Simulation summary

When WSSe (alloy, P63/mmc) is measured, the optical gap is 1.77 eV (1 layer, micro-photoluminescence peak). hexagonal WSSe (space group No. 187) was studied in DFT-LDA, where its calculated min. direct gap equals 0.999 eV. A sheet of AuBr was studied in HSEsol, where its calculated min. direct gap equals 2.988 eV. Within DFT (PBEsol), orthorhombic Pb5CdS6 (space group No. 35) is found to have a calculated min. direct gap of 0.615 eV. Within DFT (r2SCAN), tetragonal PbZrBa2O6 (space group No. 123) is found to have a calculated min. direct gap of 2.169 eV. Within HSEsol, monoclinic PtSnS4 (space group No. 12) is found to have a calculated min. direct gap of 2.015 eV. In the lab, unstrained MoWSe4 (alloy, P63/mmc) shows a smallest direct gap of 1.56 eV (optical absorption at room temperature). hexagonal MoWSe4 (space group No. 187) (biaxial ε∥ = +1.5%, (0001) plane) was studied in DFT-LDA, where its calculated min. direct gap equals 1.197 eV. trigonal Mo2SSe2Te (space group No. 156) (uniaxial strain ∥ [0001]: -2.25%, transverse dimensions constant) was studied in GW (G0W0@PBE), where its calculated min. direct gap equals 1.180 eV. tetragonal Ge2ZrTiO6 (space group No. 123) was studied in DFT (PBE), where its calculated min. direct gap equals 1.488 eV. Measurements on Al0.5In0.5N (alloy, wurtzite, P63mc) find an optical gap of 2.56 eV (film, sputtered on sapphire, degenerate n-type 10^20-10^21 cm-3, Burstein-Moss shifted). Within revPBE, trigonal AlInN2 (space group No. 156) is found to have a calculated min. direct gap of 0.921 eV. monoclinic PbSnSeTe (space group No. 11) was studied in hybrid DFT (HSE06) (remark: doubtful: the step to a band edge, which was taken from another method's bands, may not hold here), where its calculated min. direct gap equals 0.315 eV. trigonal TiZr2HfS8 (space group No. 156) was studied in vdW-DF-C09, where its calculated min. direct gap equals 0.404 eV. orthorhombic Cd3Se2S (space group No. 44) was studied in DFT-LDA, where its calculated min. direct gap equals 0.705 eV. tetragonal Ti2CaBaO6 (space group No. 123) was studied in DFT (PBEsol), where its calculated min. direct gap equals 1.906 eV. rhombohedral Ga2YLaO6 (space group No. 155) was studied in DFT (PBE), where its calculated min. direct gap equals 3.929 eV. Within HSE06@PBE, Li2Mg2CS (space group P4mm) is found to have a calculated min. direct gap of 2.072 eV. Within hybrid DFT (HSE06), cubic Cu4OS (space group No. 215) is found to have a calculated min. direct gap of 1.976 eV. cubic Sr3BaF8 (space group No. 221) was studied in PBEsol+D3(BJ), where its calculated min. direct gap equals 6.446 eV. BaSnCO (space group P3m1) (on the lattice of BaGeCO) was studied in DFT-LDA, where its calculated min. direct gap equals 1.412 eV. When Si3N4 (c (cubic), Fd-3m) is measured, the band gap is 4.8 eV. Within DFT-LDA, β-silicon nitride is found to have a calculated min. direct gap of 4.346 eV. In experiments on TiO2 (rutile, P42/mnm) at ambient pressure, the smallest direct gap is 3.2 eV. Within SCAN, rutile (titania) (at a pressure of 10 GPa) is found to have a calculated min. direct gap of 2.196 eV. monoclinic Sn5Ge7 (space group No. 5) was studied in DFT (r2SCAN) (remark: doubtful: the gap is so narrow that the bands may be crossed or inverted), where its calculated min. direct gap equals 0.387 eV. monoclinic MoVTaO8 (space group No. 8) (at a pressure of 2.5 GPa) was studied in DFT (PBEsol), where its calculated min. direct gap equals 1.513 eV. Within HSE03, a sheet of Bi2In2SeTe5 is found to have a calculated min. direct gap of 1.009 eV. Measurements on CdSe (F-43m) find a band gap of 1.7 eV (zincblende, 300 K). Within hybrid DFT (HSE06), sphalerite-type cadmium selenide is found to have a calculated min. direct gap of 1.227 eV.